{"formula": "Ba2ZrHfO6", "sg": "P4/mmm", "xc": "SevenNet-l3i5+D3(BJ) (machine-learned potential)", "lowest zone-centre optic mode frequency (negative when imaginary) [1/cm]": 80.22}
{"formula": "ZrN", "sg": "P6_3/mmc", "case": "-4.5% biaxial strain in the (0001) plane, other dimensions held", "xc": "DFT (r2SCAN)", "density of electronic states g(E) within roughly 0.2 eV on either side of the Fermi level [states/eV per atom]": 0.264}
{"formula": "HgZnGaBi2", "sg": "P2/m", "xc": "DFT (LDA)", "enthalpy of formation [eV/atom]": 0.2}
{"formula": "LaB6", "sg": "Pm-3m", "case": "at 4 GPa", "xc": "DFT (PBEsol)", "density of electronic states g(E) within roughly 0.2 eV on either side of the Fermi level [states/eV per atom]": 0.124}
{"formula": "Bi3SbSTe5", "sg": "P1", "case": "+2.25% shear strain between [010] and [100]", "xc": "HSE06@PBE", "calculated smallest valence-to-conduction band gap at the same k-point [eV]": 0.589}
{"formula": "VAsO4F", "sg": "C2/c", "xc": "PBE+U", "enthalpy of formation [eV/atom]": -2.2}
{"formula": "C1b MnPtSb", "xc": "optB86b-vdW", "density of electronic states g(E) within roughly 0.2 eV on either side of the Fermi level [states/eV per atom]": 0.278, "mean carrier speed at the Fermi energy [10⁵ m/s]": 7.414, "spin polarization ratio near the Fermi energy [%]": 80.41, "maximum local spin moment [μ_B]": 3.793, "measured": "ordered moment 4.02 μB (half-Heusler, for Mn, spin moment only, XMCD sum rules)"}
{"formula": "tetrataenite (NiFe)", "case": "+1% biaxial strain in the (001) plane", "xc": "PET-OMat-S (machine-learned potential)", "remark": "without LO-TO splitting", "highest-frequency Γ mode without LO–TO splitting [1/cm]": 280}
{"formula": "ordered Hf0.5Ti0.5NbN2", "sg": "P2/m", "case": "-1% uniaxial strain along [001]", "xc": "DFT (PBEsol)", "density of electronic states g(E) within roughly 0.2 eV on either side of the Fermi level [states/eV per atom]": 0.390, "strain energy per atom [meV atom⁻¹]": 1.235, "uniaxial stress (tension positive) [GPa]": -3.791}
{"formula": "hexagonal Ni2In", "sg": "P6_3/mmc", "case": "at 6 GPa", "xc": "DFT (r2SCAN)", "mean atomic volume [A^3/atom]": 13, "measured": "Ni2In (P63/mmc) at ambient pressure: volume 12.97 Å³/atom (diffraction)"}
{"formula": "TlNaPb2I6", "sg": "P4/mmm", "xc": "DFT (PBE)", "remark": "doubtful: it includes the strain energy of another functional's geometry", "enthalpy of formation [eV/atom]": -0.7}
{"formula": "TiMo3CN3", "sg": "P3m1", "case": "+1.6% biaxial strain in the (0001) plane, other dimensions held", "xc": "vdW-DF-cx", "density of electronic states g(E) within roughly 0.2 eV on either side of the Fermi level [states/eV per atom]": 0.334, "strain energy per atom [meV atom⁻¹]": 12.63, "mean in-plane stress (negative in compression) [GPa]": 12.05}
{"formula": "ordered Hf0.5Zr0.5SnS4", "sg": "Pm", "xc": "PET-OMAD-S+D3(BJ) (machine-learned potential)", "mean atomic volume [A^3/atom]": 21}
{"formula": "NiBr2", "case": "nanosheet", "xc": "rSCAN", "total magnetic moment per atom [μB per atom]": 0.7}
{"formula": "GeZnTe2", "sg": "R-3m", "xc": "DFT (LDA)", "calculated VBM–CBM gap [eV]": 0.0}
{"formula": "CdHg5Te6", "sg": "P1", "xc": "DFT (PBEsol)", "mean atomic volume [A^3/atom]": 30}